With HSE, we obtain for ScAuCs2H6 (Cm) a volume of 22.9 Å³ per atom.
Measurements on unstrained Mg3BN3 (P63/mmc) find a volume of 12.46 Å³/atom (diffraction). Calculations on low-pressure Mg3BN3 ((11-20)-plane biaxial strain: +1%) with r²SCAN yield a volume of 12.5 Å³ per atom.
With PET-MAD-S 1.6 (machine-learned potential), we obtain for SnAgRh2 (Fm-3m) a volume of 16.0 Å³ per atom.
With optB86b-vdW, we obtain for CuNiTe (F-43m) ((001)-plane biaxial strain: -1%) a volume of 16.6 Å³ per atom.
Calculations on δ-Al3Ni2 with HSE yield a volume of 13.5 Å³ per atom.
With PET-OMat-S+D3(BJ) (machine-learned potential), we obtain for AgScS2 (C2) a volume of 19.1 Å³ per atom.
With r²SCAN, we obtain for Cs4Br3I (Cmmm) a volume of 51.5 Å³ per atom.
With HSE, we obtain for Ag3BiS4 (I-42m) a volume of 25.3 Å³ per atom.
Calculations on VMo2HfC4 (P4/mmm) with TM yield a volume of 10.4 Å³ per atom.
With r2SCAN+D4, we obtain for MgK2Cl2I2 (I4/mmm) a volume of 31.4 Å³ per atom.
Experiment gives AuBr3 (P21/c) a volume of 30.66 Å³/atom (diffraction). With r²SCAN, we obtain for AuBr3 (R-3m) a volume of 30.5 Å³ per atom.
With PET-OMAD-S (machine-learned potential), we obtain for Zn2AuRh3 (P4/mmm) a volume of 13.8 Å³ per atom.
With r2SCAN+SOC, we obtain for HfK2F4Cl2 (C2/m) a volume of 20.4 Å³ per atom.
With HSE, we obtain for NiNb (P2_1/m) a volume of 14.0 Å³ per atom.
In the lab, Ir3Nb (Pm-3m) shows a volume of 14.72 Å³/atom (diffraction). Calculations on L12 Ir3Nb with r2SCAN-L yield a volume of 15.1 Å³ per atom.
Calculations on LaSi3 (Pmmn) with r2SCAN+SOC yield a volume of 19.6 Å³ per atom.